DFT results

crystal & symmetry & case & functional & remark & result & experiment \\
\hline
Sr2TiNbO6 & #123 & - & SCAN & - & atomic volume 13 Å³/atom & - \\
ordered InGa0.5Al0.5O3 & #187 & (11-20) in-plane biaxial strain of +1% & MACE-MPA-0 (machine-learned potential) & - & strain energy 1.839 meV/atom; mean biaxial stress (tension positive) 2.538 GPa & - \\
cubic zirconium nitride & - & (001) in-plane biaxial strain of +2.4% & GGA-PBEsol & - & density of states within about 0.2 eV of the Fermi energy 0.340 states/eV per atom; Fermi velocity averaged over the Fermi surface 9.885 10⁵ m/s; strain energy 25.25 meV/atom; mean biaxial stress (tension positive) 13.49 GPa & - \\
ordered CdSe0.5Te0.5 & #160 & (0001) in-plane biaxial strain of +2% & PET-OMAD-S (machine-learned potential) & - & strain energy 5.725 meV/atom; mean biaxial stress (tension positive) 1.457 GPa & - \\
GeBi3SbSe7 & #156 & - & r2SCAN+rVV10 & - & formation energy per atom -0.4 eV atom⁻¹ & - \\
WHfTe4 & - & two-dimensional crystal & GGA-PBE & doubtful & work function φ 4.9 eV & - \\
PtPdSi2 & #31 & ε_[100] = +1.2%, uniaxial & SevenNet-0 (machine-learned potential) & - & strain energy 0.250 meV/atom; uniaxial stress (+ tensile, − compressive) 0.410 GPa & - \\
SnCdSeTe & #123 & - & SCAN & - & density of states within about 0.2 eV of the Fermi energy 0.191 states/eV per atom; Fermi velocity averaged over the Fermi surface 7.388 10⁵ m/s & - \\
Li16Sb2N8O & R-3 & - & mBJ & - & CBM effective mass 0.57 mₑ & - \\
Cr2F3Cl3 & - & two-dimensional crystal, εyy = +2.4%, other strain components zero, y in-plane and ⊥ shortest lattice vector & GGA-PBE & - & highest spin moment of any atom 3.052 μ_B & - \\
LuSi2NbO8 & I-4m2 & - & GGA-PBEsol & - & minimum optical phonon frequency ω_min at the Γ point (imaginary modes negative) 120.8 cm^-1; average ε∞ 4.463; directionally averaged long-wavelength refractive index 2.112; extraordinary minus ordinary refractive index 0.087 & - \\
FeCu3 & #123 & - & revPBE & doubtful: it includes the strain energy of another functional's geometry & formation energy per atom 0.2 eV atom⁻¹ & - \\
NbSe2Br2 & #12 & (001) in-plane biaxial strain of +3.6% & PBE+D3(BJ) & doubtful & average ε∞ 7.164; directionally averaged long-wavelength refractive index 2.676 & - \\
Hg3SeTe2 & #119 & in the Cd3SeTe2 lattice & GGA-PBEsol & - & mean nearest-neighbour distance 2.733 Å; mean Hg-site bond distance (CN = 4) 2.752 Å & - \\
ordered Hf0.75Zr0.25O2 & #65 & - & SevenNet-l3i5 (machine-learned potential) & - & atomic volume 11 Å³/atom & - \\
Si7C6Ge & Cm & - & r²SCAN & - & d_min(Si–first shell) 1.846 Å; first-shell Si bond distance (max.) 2.247 Å & - \\
beta-Ge3N4 & P63/m & started as P63 & GGA-PBE & doubtful: it includes the strain energy of another functional's geometry & relative energy E_rel (reference: P31c structure) 2.46 meV/atom & - \\
antifluorite Li2Te & Fm-3m & - & r²SCAN & - & minimum optical phonon frequency ω_min at the Γ point (imaginary modes negative) 251.7 cm^-1 & - \\
Ti2NiAl3 & #25 & - & LDA & - & density of states within about 0.4 eV of the Fermi energy 0.769 states/eV per atom & - \\
NbVN2 & #25 & (001) in-plane biaxial strain of -0.8% & r²SCAN & without LO-TO splitting & maximum zone-center phonon frequency (no LO-TO splitting) 632 cm^-1 & - \\
Ge2V2Te5 & #164 & ordered, space group P-3m1, 0% unlike pairs & rVV10 & - & D_calc 5.964 g/cm³; mean nearest-neighbour distance 2.830 Å; unit-cell parameter a 4.071 Å; lattice parameter c 34.34 Å & - \\
ordered ZnS0.5Se0.5 & #160 & ε_[1-100] = +2.25%, uniaxial & GGA-PBE & - & atomic volume 22 Å³/atom & - \\
RuFeNiAl & F-43m & +1.6% uniaxial strain along [111] & GGA-PBE & - & net magnetic moment μ 1.0 Bohr magnetons per atom & - \\
Ba3HfSn2S9 & #65 & - & r²SCAN & - & atomic volume 25 Å³/atom & - \\
hafnium oxide & #60 & - & PBE0 & - & calculated smallest valence-to-conduction band gap at the same k-point 7.214 eV & HfO2 (monoclinic, P21/c): smallest direct gap = 5.61 eV (powder, 300 K, diffuse reflectance) \\
ordered Sn0.875Si0.125 & #156 & - & PW91 & - & calculated energy band gap 0.0 eV & - \\
AuAg3In4 & #156 & ε_[0001] = +1.6%, uniaxial & GGA-PBEsol & - & atomic volume 20 Å³/atom & - \\
MoSnS3Se & #156 & - & PBE+D3(BJ) & - & formation energy per atom -0.5 eV atom⁻¹ & - \\
ordered Cd0.5Hg0.5Se0.5Te0.5 & #25 & (001) in-plane biaxial strain of -3% & Stillinger-Weber (force field) & - & strain energy 10.81 meV/atom; mean biaxial stress (tension positive) -1.860 GPa & - \\
CdZnV2O7 & #5 & (001) in-plane biaxial strain of +1.5% & PET-OMat-S (machine-learned potential) & - & strain energy 1.670 meV/atom; mean biaxial stress (tension positive) 1.307 GPa & - \\
LiCo3O4 & #65 & pressurized to 20 GPa & LDA & - & net magnetic moment μ 0.1 Bohr magnetons per atom & - \\
PbSi5Ge6 & #156 & ε_[0001] = -1.5%, uniaxial & r²SCAN & - & density of states within about 0.4 eV of the Fermi energy 0.098 states/eV per atom; strain energy 2.818 meV/atom; uniaxial stress (+ tensile, − compressive) -2.438 GPa & - \\